DFT results

Q: What does r2SCAN meta-GGA give for Ca3FeCu2O6 (space group C2/m)?
A: The volume per atom is 11.8 Å³/atom.

Task: estimate the r2SCAN meta-GGA result for trigonal Mg4CdZnO6 (space group P-3m1, #164).
Answer: volume per atom 10.0 Å³/atom

Q: What does HSE06 hybrid DFT give for Ca2PtO4 (space group Cmmm)?
A: The volume per atom is 14.4 Å³/atom.

Task: estimate the r2SCAN+rVV10 result for orthorhombic Ti2MoAl5 (space group Pmm2, #25).
Answer: volume per atom 15.4 Å³/atom

Task: estimate the DFT (PBEsol) result for monoclinic Y6C3Se2S (space group C2/m, #12).
Answer: volume per atom 19.1 Å³/atom

Q: What does r2SCAN meta-GGA give for Ag2CaSiSSe3 (space group Cm)?
A: The volume per atom is 25.5 Å³/atom.

Q: What does r2SCAN meta-GGA give for Ba2LaTaO6 (space group C2/m)?
A: The volume per atom is 16.2 Å³/atom.

Task: estimate the DFT (PBEsol) result for orthorhombic In4AlPN4 (space group Imm2, #44).
Answer: volume per atom 16.1 Å³/atom

Q: What does DFT-LDA give for KTlH2F4 (space group I422)?
A: The volume per atom is 13.2 Å³/atom.

Task: estimate the DFT (PBEsol) result for cubic Na3SbS4 (space group I-43m, #217).
Answer: volume per atom 22.5 Å³/atom
Experiment gives Na3SbS4 (P-421c) a volume of 23.39 Å³/atom (diffraction).

Q: What does MACE-MPA-0 (machine-learned potential) give for tetragonal HfZnGa2 (space group P4/mmm, #123)?
A: The volume per atom is 16.6 Å³/atom.

Task: estimate the PET-MAD-S 1.6+D3(BJ) (machine-learned potential) result for Zn3SSe2 (space group I-4m2) (+2.4% biaxial strain in the (001) plane).
Answer: volume per atom 21.7 Å³/atom

Q: What does r2SCAN-L give for tetragonal Hf2ZrAg (space group P4/mmm, #123)?
A: The volume per atom is 21.2 Å³/atom.

Q: What does r2SCAN meta-GGA give for trigonal ordered In0.25Al0.75Bi (space group P3m1, #156)?
A: The volume per atom is 33.8 Å³/atom.

Q: What does DFT (PBEsol) give for rhombohedral Cs2Na2CdP2 (space group R-3m, #166)?
A: The volume per atom is 34.9 Å³/atom.

Task: estimate the SG4 result for Li2Te (space group P4/nmm).
Answer: volume per atom 20.5 Å³/atom
As measured, Li2Te (Fm-3m) has a volume of 22.93 Å³/atom (diffraction).